{"formula": "wurtzite AgI", "xc": "r²SCAN+D4", "formation enthalpy [eV atom⁻¹]": -0.28, "measured": "formation enthalpy = -62 kJ/mol, or -0.32 eV per atom (at 298 K, from a thermochemical table)"}
{"formula": "lanthanum nickel oxide LaNi2O4", "sg": "No. 88", "xc": "DFT (PBE)", "volumetric mass density [g/cm^3]": 6.40, "signed distance to the hull of all other phases (positive above) [meV/atom]": -12, "cohesive energy of the solid [eV atom⁻¹]": 5.53, "N(EF) [per eV per atom]": 0.62}